Simulation summary

## SrCaRu₂O₆ (Amm2), -2% uniaxial strain along [010]
PBEsol results
cell volume per atom: 11.3 Å³ per atom

## ZrPtS₄ (P-3m1)
rev-vdW-DF2 results
cell volume per atom: 20.4 Å³ per atom

## Ga₂SeS (P3m1), at 4.5 GPa
rev-vdW-DF2 results
cell volume per atom: 21.4 Å³ per atom

## simple cubic As
PET-OMat-S (machine-learned potential) results
cell volume per atom: 20.4 Å³ per atom
measured: As (R-3m): volume 21.52 Å³/atom (299 K, diffraction)

## Ni₂CuSn (F-43m), at 4 GPa
PET-OMat-S (machine-learned potential) results
cell volume per atom: 13.0 Å³ per atom
measured: Ni2CuSn (Fm-3m) at ambient pressure: volume 13.05 Å³/atom (diffraction)

## Li2O (Fm-3m), +2.4% biaxial strain in the (110) plane
r2SCAN results
cell volume per atom: 8.2 Å³ per atom
measured: unstrained Li2O (Fm-3m): volume 8.18 Å³/atom (diffraction)

## CsCl-type LiPd
r2SCAN results
cell volume per atom: 13.1 Å³ per atom
measured: volume 13.19 Å³/atom (diffraction)

## SrIn₂ (P6/mmm)
PBEsol results
remark: doubtful: it relaxed to a cell whose proportions differ from the given one's by over 8%
cell volume per atom: 29.1 Å³ per atom

## GaAl3As4 (Cm), Cm order with 42% unlike pairs
PET-OMAD-S (machine-learned potential) results
cell volume per atom: 22.9 Å³ per atom

## Ru₂IrCo (P3m1), +1% biaxial strain in the (0001) plane
PBE results
cell volume per atom: 13.6 Å³ per atom

## sulvanite-type Cu₃TaTe₄
r²SCAN+rVV10 results
cell volume per atom: 25.7 Å³ per atom

## Al₈As₇Sb (Pm), -1% biaxial strain in the (001) plane
GFN1-xTB (tight binding) results
cell volume per atom: 21.9 Å³ per atom

## zinc-blende ZnO
WC results
cell volume per atom: 11.8 Å³ per atom
measured: ZnO (P63mc): volume 11.90 Å³/atom (298 K, diffraction)

## Ba₂ZrTiO₆ (P4/mmm), +3% uniaxial strain along [001]
LDA results
cell volume per atom: 13.5 Å³ per atom

## Hf₃Si₃N₈ (P-6)
MACE-MPA-0 (machine-learned potential) results
cell volume per atom: 13.4 Å³ per atom

## GeSiO₄ (Cmmm), -3% biaxial strain in the (001) plane
WC results
cell volume per atom: 8.3 Å³ per atom

## WNiSi₄ (C2/m)
PBE results
cell volume per atom: 14.4 Å³ per atom

## Ti₃MoN₂ (Pc)
PET-OMat-S (machine-learned potential) results
cell volume per atom: 12.5 Å³ per atom

## CuAu-ordered Ga2PAs (P-4m2)
PET-OMat-S (machine-learned potential) results
cell volume per atom: 22.3 Å³ per atom

## Si₂CGe (I-42d), +0.75% biaxial strain in the (100) plane
PET-OMat-S (machine-learned potential) results
cell volume per atom: 15.3 Å³ per atom

## NiSe₂ (Pa-3), -1.5% biaxial strain in the (111) plane
PET-OMat-S (machine-learned potential) results
cell volume per atom: 17.3 Å³ per atom
measured: unstrained NiSe2 (Pa-3): volume 17.67 Å³/atom (diffraction)

## InTe (P6₃/mmc), -2.4% biaxial strain in the (0001) plane
PET-MAD-S 1.6+D3(BJ) (machine-learned potential) results
cell volume per atom: 34.2 Å³ per atom
measured: unstrained InTe (Fm-3m): volume 29.22 Å³/atom (diffraction)

## Sn₅S₃Se₇ (P3m1), +3% biaxial strain in the (0001) plane
LDA results
cell volume per atom: 24.0 Å³ per atom

## TlIn (Imma)
PBE results
cell volume per atom: 28.9 Å³ per atom